Computed values

We ran HSE on orthorhombic Mg2SnSiN4 [Aem2] and found that its computed band-gap energy is 2.8 eV.
When hexagonal zirconium iridium silicide ZrIrSi [P-62m] is calculated with HSE, the E_form is -1.1 eV/atom.
We ran rev-vdW-DF2 on rhombohedral titanium platinum sulfide Ti3PtS8 [R-3m] (under 3 GPa pressure) and found that its volume per atom is 18 Å³ per atom.
Experiment gives Ar (solid, Fm-3m) at ambient pressure an electron mass of 0.5 m_e (from Wannier series of Xe impurity, impurity exciton spectra). We ran MS1 on fcc argon (under 2 GPa pressure) and found that its me* is 0.51 m_e.
We ran GGA-PBEsol on tetragonal iron nickel germanide Fe6NiGe [P4/mmm] and found that its E_form is 0.0 eV/atom.
When orthorhombic manganese cobalt silicide Mn5Co6Si [Immm] ((001) biaxial strain, ε∥ = +4.5%, ε⊥ = 0) is calculated with r²SCAN, the electronic DOS in a window of about ±0.4 eV centered on the Fermi energy is 0.745 states/eV per atom, the spin polarization near EF is 42.78 % and the largest on-site spin moment is 3.260 μB.
We ran PET-OMat-S (machine-learned potential) on tetragonal zirconium tantalum niobium nitride Zr2Ta3NbN2 [P4mm] (+0.8% equibiaxial strain in (001)) and found that its volume per atom is 16 Å³ per atom.
We ran GGA-PBEsol on Ti3Sb [Pm-3n] and found that its electronic DOS in a window of about ±0.2 eV centered on the Fermi energy is 1.626 states/eV per atom.
We ran revTPSS on trigonal Ni-Au-In-Bi compound NiAu3InBi [P3m1] and found that its electronic DOS in a window of about ±0.2 eV centered on the Fermi energy is 0.373 states/eV per atom.
We ran SevenNet-l3i5 (machine-learned potential) on monoclinic Mo-Ru compound MoRu6 [C2/m] (-2.4% equibiaxial strain in (001)) and found that its total energy per atom referenced to zero strain is 19.71 meV/atom and its average in-plane stress (tensile positive) is -9.595 GPa.
When cubic Y2SbTe [Fd-3m] is calculated with SCAN+rVV10, the computed band-gap energy is 0.0 eV.
We ran r2SCAN+D3(BJ) on rhombohedral tantalum gallium selenide Ta2GaSe2 [R-3m] and found that its volume per atom is 19 Å³ per atom.
When In2Ga2Se3S [Fmm2] is calculated with PET-MAD-S 1.6 (machine-learned potential), the E_form is -0.6 eV/atom.
Experimentally, AgAlS2 (I-42d) has a band gap of 3.13 eV (single crystal, room-temperature gap). When orthorhombic silver aluminum sulfide [Amm2] is calculated with HSE, the computed smallest direct gap is 1.095 eV.
We ran r2SCAN+D3(BJ) on triclinic C22H8S6 [P-1] and found that its lowest zone-center optical phonon frequency (negative if imaginary) is 25.42 cm⁻¹.
When trigonal cobalt gallium germanide Co2Ga2Ge [P-3m1] ((0001) biaxial strain, ε∥ = +2%, ε⊥ = 0) is calculated with LDA, the electronic DOS in a window of about ±0.2 eV centered on the Fermi energy is 0.718 states/eV per atom.
We ran r²SCAN on triclinic Au8SiGe3S12 [P1] and found that its density is 6.363 g/cc, its average nearest-neighbor distance is 2.256 Å, its cell length a is 6.171 Å, its lattice parameter b is 8.005 Å, its unit cell dimension c is 11.66 Å and its average distance from the Au site to the atoms in its nearest-neighbour shell is 2.677 Å.
When trigonal LaPtSbO6 [P-31c] is calculated with r²SCAN, the E_form is -2.0 eV/atom.
When monoclinic TaPtS2Se2 [P2/m] (under 8 GPa pressure) is calculated with optB88-vdW, the computed band-gap energy is 0.0 eV.
We ran HSE on tetragonal V-Cu compound VCu8 [I4/mmm] (using the VRh8 cell parameters) and found that its electronic DOS in a window of about ±0.2 eV centered on the Fermi energy is 0.285 states/eV per atom, its spin polarization near EF is 1.14 % and its largest on-site spin moment is 2.763 μB.
When monoclinic aluminum niobate [P2/c] is calculated with TPSS, the me* is 1.38 m_e.
We ran BEEF-vdW on ThCr2Si2-type SmCo2P2 and found that its electronic DOS in a window of about ±0.2 eV centered on the Fermi energy is 1.622 states/eV per atom, its spin polarization near EF is 71.79 % and its largest on-site spin moment is 5.408 μB.
In experiments on Ta3B4 (Immm), a = 3.133 Å (on the paper's own axes). In experiments on unstrained Ta3B4 (Immm), the density is 13.6 g/cm³ (given as specific gravity). When orthorhombic tantalum boride Ta3B4 [Immm] (+1.2% equibiaxial strain in (001)) is calculated with r²SCAN, the cell length a is 3.174 Å, the lattice parameter b is 3.328 Å, the unit cell dimension c is 13.93 Å, the density is 13.22 g/cc, the average nearest-neighbor distance is 2.071 Å and the shortest bond length from Ta to its first coordination sphere is 2.367 Å.
When trigonal barium scandium hafnium oxide Ba3Sc2HfO9 [P-3m1] is calculated with rMS-RPBEl, the electronic DOS in a window of about ±0.4 eV centered on the Fermi energy is 0.794 states/eV per atom.
We ran SevenNet-0 (machine-learned potential) on tetragonal lanthanum gadolinium tin oxide LaGd2SnO [P4/mmm] (remark: not the ground state) and found that its E_form is -1.6 eV/atom.
When orthorhombic arsenic trifluoride [Ama2] is calculated with r2SCAN+rVV10, the E_onset (α = 10 μm⁻¹) is 6.243 eV, the reflectance at 589 nm is 4.585 %, the refractive index n (λ = 589 nm) is 1.545, the optical constant k at λ = 589 nm is 0.000, the refractive index n (λ = 193 nm) is 2.417 and the optical constant k at λ = 193 nm is 0.485.
We ran EAM (force field) on monoclinic Co-Fe-Ni compound CoFe8Ni3 [P2/m] and found that its volume per atom is 12 Å³ per atom.
We ran PET-OMat-S (machine-learned potential) on tetragonal V-Mo-Ni-In compound VMoNi12In2 [I4/mmm] (remark: without LO-TO splitting) and found that its highest phonon wavenumber at q = 0 (without LO–TO splitting) is 277 cm⁻¹.
When orthorhombic Pd-Au-Cu-Sn compound Pd4AuCuSn2 [Pmmm] (-4.5% equibiaxial strain in (001)) is calculated with r2SCAN+SOC, the volume per atom is 16 Å³ per atom.
We ran vdW-DF-cx on monoclinic strontium lanthanum nitride Sr5LaN4 [C2/m] (-0.5% equibiaxial strain in (100)) (remark: doubtful: the average over energy may be far from the value at the Fermi level itself, and can even change the other way) and found that its electronic DOS in a window of about ±0.2 eV centered on the Fermi energy is 0.300 states/eV per atom.
We ran HSE on cubic barium platinum nickel sulfide Ba2PtNiS6 [Fm-3m] and found that its computed band-gap energy is 0.0 eV.
When B2 strontium telluride is calculated with HSE, the me* is 0.35 m_e.